Nb4AsP3 in No. 8 by DFT (PBEsol) => density 7.027 g/cm³, mean distance to the nearest neighbour 2.527 Å, lattice constant a 6.699 Å, lattice constant b 6.699 Å, lattice constant c 11.85 Å, β of the conventional cell 106.4 °
Ca3MgF8 in Cmmm, -3% biaxial strain in the (010) plane, other dimensions held by DFT (PBE) => mean distance to the nearest neighbour 2.224 Å, shortest distance from Mg to its first shell of neighbours 2.162 Å, longest distance from Mg to its first shell of neighbours 2.241 Å
HfMo2N3 in No. 194 by DFT-LDA => density of states within about 0.4 eV of the Fermi level 0.348 states/eV per atom
Pb5ZnS4Se2 in No. 12 by rSCAN (remark: doubtful: it includes the strain energy of another functional's geometry) => energy of formation -0.62 eV/atom
TiF2Cl2 in No. 65 by rev-vdW-DF2 (remark: doubtful) => mean electron mass 1.46 m_e
LaYH6O6 in P-6, -1.2% biaxial strain in the (0001) plane by DFT (r2SCAN) => lattice constant a 6.336 Å, lattice constant c 3.707 Å, density 4.250 g/cm³, mean distance to the nearest neighbour 1.180 Å, shortest distance from La to its first shell of neighbours 2.510 Å, longest distance from La to its first shell of neighbours 2.554 Å
Ni2MnGa in No. 225, (001) plane strained biaxially by -1% by DFT (PBE) => net moment 1.03 μB/atom; vs lab value: unstrained Ni2MnGa (Fm-3m): saturation moment per atom 1.05 μB
K6TaNbSe16 in No. 5, (001) plane strained biaxially by -2% by SevenNet-0 (machine-learned potential) => volume 31.8 Å³/atom
ZnNi2O4 in Cmcm by PET-OMat-S (machine-learned potential) (remark: not the ground state) => volume 9.4 Å³/atom
Cu4TiS4 in No. 121, pressure: 5 GPa by HSE03 => calculated smallest direct gap 2.562 eV
CuAlGeSe4 in I-4, +2% biaxial strain in the (100) plane by PET-MAD-S 1.6 (machine-learned potential) => energy relative to the unstrained cell 3.767 meV/atom, mean in-plane stress, positive in tension 1.256 GPa
MgPdO2 in No. 53 by DFT (PBE) (remark: without LO-TO splitting) => top optical phonon 607 cm-1
hafnium(IV) sulfide, freestanding sheet by hybrid DFT (HSE06) => calculated band gap 2.13 eV
HAuO2 in No. 31 by MACE-MPA-0 (machine-learned potential) (remark: doubtful: it relaxed to a cell whose proportions differ from the given one's by over 8%; without LO-TO splitting) => top optical phonon 1924 cm-1
MoSSe in No. 187, ε_[1-100] = -1.6%, uniaxial by PBE+D3(BJ) => lattice constant a 3.175 Å, lattice constant c 12.43 Å, density 6.274 g/cm³, mean distance to the nearest neighbour 2.452 Å, shortest distance from Se to its first shell of neighbours 2.505 Å, longest distance from Se to its first shell of neighbours 2.516 Å
In2GaAlN4 in No. 82 by DFT (PBEsol) (remark: without LO-TO splitting) => top optical phonon 670 cm-1
ZnSn2O5 in No. 63 by DFT (PBEsol) => calculated smallest direct gap 0.926 eV
rock-salt carborundum in No. 225 by DFT (PBEsol) => energy of formation 0.38 eV/atom; vs lab value: SiC (3C, F-43m): formation enthalpy -62.7 kJ/mol, or -0.325 eV/atom (298 K)
silicon(IV) oxide in No. 180 by SevenNet-0+D3(BJ) (machine-learned potential) => energy relative to the P1 structure -50.92 meV/atom
MoCoP2 in No. 164 by DFT-LDA => density of states within about 0.2 eV of the Fermi level 0.555 states/eV per atom, mean Fermi velocity 3.900 10⁵ m/s
tetradymite-type Sb2SeTe2 in R-3m, +3% biaxial strain in the (0001) plane by hybrid DFT (HSE06) (remark: doubtful: the step to a band edge, which was taken from another method's bands, may not hold here) => calculated band gap 0.00 eV; vs lab value: unstrained Sb2SeTe2 (R-3m): band gap 0.34 eV (296 K, optical transmission)
In5Sc3N8 in No. 81 by DFT-LDA (remark: doubtful) => hole mass (harmonic mean over directions) 2.507 m_e
Ge2STe in Cm, at 8 GPa by DFT (PBEsol) (remark: doubtful: the gap is so narrow that the bands may be crossed or inverted) => calculated band gap 0.02 eV
SrPbTi2O6 in No. 25, (010) plane strained biaxially by -2.25% by PBE0 => calculated smallest direct gap 4.064 eV
MnMoGe2 in P21 by MACE-MPA-0 (machine-learned potential) (remark: without LO-TO splitting) => top optical phonon 241 cm-1
anatase-type tin(IV) oxide in No. 141, -3% [110] uniaxial strain, lateral dimensions fixed by rigid-ion Morse (force field) => energy relative to the unstrained cell 11.85 meV/atom, uniaxial stress, positive in tension -9.846 GPa
Ga2AlAs3 in No. 8, ordered Cm structure with 50% unlike-atom pairs by DFT (r2SCAN) => calculated band gap 1.13 eV
CuSnO2 in No. 99, ε_[001] = +3%, uniaxial by PBE+D3(BJ) => volume 15.5 Å³/atom
HfZrSi2 in No. 11 by DFT (PBEsol) => density of states within about 0.4 eV of the Fermi level 0.291 states/eV per atom, energy relative to the Pmn21 order 0.591 meV/atom
Rb2Sn2O3 in No. 166, (0001) plane strained biaxially by +1% by DFT (PBE) => calculated band gap 1.26 eV
tetragonal PbTiO3 in P4mm by DFT (PBE) => volume 14.1 Å³/atom; vs lab value: volume 12.62 Å³/atom (298 K, diffraction)
strontium titanium trioxide in No. 160 by DFT (PBE) => energy of formation -3.12 eV/atom; vs lab value: SrTiO3 (Pm-3m): formation enthalpy -1671 kJ/mol (298 K, Kubaschewski's thermochemical tables)